{"compound": "CoFeBi2O8 (cobalt iron bismuth oxide)", "space_group": "Cmmm, orthorhombic", "system": "+0.75% biaxial strain parallel to (100)", "method": "PBEsol", "volume [Å³ per atom]": 11.8}
{"compound": "intermetallic Ag3Cu3Pt", "space_group": "Cmcm, orthorhombic", "system": "+0.5% biaxial strain parallel to (100)", "method": "PET-OMat-S (machine-learned potential)", "volume [Å³ per atom]": 15.0}
{"compound": "Al8SiCN4S2", "space_group": "Amm2, orthorhombic", "method": "MACE-MPA-0 (machine-learned potential)", "volume [Å³ per atom]": 13.9}
{"compound": "intermetallic Au2CuSn", "space_group": "Fm-3m, cubic", "system": "under 6 GPa pressure", "method": "PET-OMat-S (machine-learned potential)", "volume [Å³ per atom]": 17.3}
{"compound": "intermetallic Ti5AgIn4", "space_group": "P4/mmm, tetragonal", "method": "PET-OMat-S (machine-learned potential)", "volume [Å³ per atom]": 18.9}
{"compound": "Zr2AlO (zirconium aluminum oxide)", "space_group": "P63/mmc, hexagonal", "method": "HSE06", "volume [Å³ per atom]": 15.8}
{"compound": "ordered Sc0.25Al0.75N", "space_group": "P-43m, cubic", "method": "SG4", "volume [Å³ per atom]": 11.3}
{"compound": "Ti2Pt3", "space_group": "Cmcm", "method": "r2SCAN", "volume [Å³ per atom]": 15.6}
{"compound": "VS (vanadium sulfide)", "space_group": "Fm-3m, cubic", "method": "SevenNet-0 (machine-learned potential)", "remark": "not the ground state", "volume [Å³ per atom]": 14.7, "experiment": "VS (P63/mmc): volume = 14.21 Å³/atom (diffraction)"}
{"compound": "TlPbSbBr6", "space_group": "P312, trigonal", "method": "r2SCAN", "volume [Å³ per atom]": 38.7}
{"compound": "intermetallic WRuCu", "space_group": "I4mm, tetragonal", "method": "r2SCAN+rVV10", "volume [Å³ per atom]": 13.6}
{"compound": "intermetallic LiLuNiPb", "space_group": "F-43m, cubic", "system": "+1.5% biaxial strain parallel to (001)", "method": "HSE06", "volume [Å³ per atom]": 17.7}